Simulation summary

Compound	Space group	Case	Theory	Remark	Ionization potential [eV]	measured
NaCl	-	(110) slab, 15.8 Å film	DFT (PBE)	-	6.25	NaCl (Fm-3m): ionisation energy 8.54 eV (photoelectric threshold)
Na3Cl2Br	I4/mmm	(110) surface, 11.4 Å film	DFT (PBEsol)	-	6.53	-
3R-MoS2	#160	sheet, 1 layer	DFT-LDA	-	6.03	MoS2 (2H monolayer, P63/mmc): ionisation energy 6.02 eV (monolayer, UPS)
Sc2OSeTe	#160	(11-20) slab, 3.7 Å film	DFT (PBEsol)	-	5.62	-
WMoS4	#8	sheet, 1 layer	HSE06@PBE	-	5.99	-
In3Al2GaSe3Te3	-	sheet	DFT (PBEsol)	doubtful	4.88	-
BiSbSe2Te	-	P at the Te position (P_Te) in a sheet, 1 in 7	hybrid DFT (HSE06)	doubtful	5.95	-
Na2ZnGeO4	#12	(010) slab, 7.6 Å film	DFT (PBE)	-	4.32	-
GaAlO3	#148	(10-11) slab, 16.3 Å film	DFT-LDA	-	7.30	-
InGaN2	#122	(110) slab, 3.4 Å film	DFT (PBE)	-	5.53	-
In3GaSe3S	#6	sheet, 1 layer	r2SCAN+D3(BJ)	doubtful	6.31	-
AgBiOCl2	#63	sheet, 2 layers	HSE06@PBE	doubtful: the cells may differ in a second way, such as a distortion that only some of them made, so their differences needn't come from the stated change	6.22	-
monoclinic ZrO2	#14	(010) slab, 7.9 Å film	DFT (PBE)	-	3.73	-
BAs	#187	sheet, 3 layers	rev-vdW-DF2	-	5.11	-
SnBiSbTe4	#160	sheet, 1 layer	r2SCAN+rVV10	doubtful	5.17	-
Ta2O5	#59	(010) slab, 19.7 Å film	optB86b-vdW	-	5.78	-
W4SeS7	#160	sheet, 2 layers	rev-vdW-DF2	doubtful	5.31	-
anatase (TiO2)	-	(110) slab, 4.0 Å film	r2SCAN+rVV10	-	6.28	TiO2 (anatase, I41/amd): ionisation energy 7.3 eV (valence band maximum relative to vacuum)
wurtzite MgSe	P63mc	(11-20) surface, 4.2 Å film	HSE06@PBE	-	7.03	-
CaCd2P2	#164	(11-20) slab, 8.6 Å film	DFT (r2SCAN)	-	4.48	-
InGaSSe	#160	sheet, 1 layer	PBE+D3	-	5.80	-
HfTiS4	#10	sheet, 2 layers	DFT (PBEsol)	-	6.22	-
SnSi5	#44	(010) slab, 11.9 Å film, hydrogen-capped	DFT (PBE)	-	4.30	-
In2GaAl2As5	Cm	(010) surface, 6.2 Å film	PW91	-	5.09	-